DFT results

Tl2HSBr in P4mm by PET-OMat-S (machine-learned potential) (remark: without LO-TO splitting) → highest Γ-point phonon frequency 2592 cm-1
wurtzite gallium arsenide in P63mc, +3% (11-20) biaxial strain by r²SCAN (remark: without LO-TO splitting) → highest Γ-point phonon frequency 257 cm-1 [measured: GaAs (P63mc): highest zone-centre phonon = 267 cm⁻¹ (nanostructure, Raman scattering at room temperature)]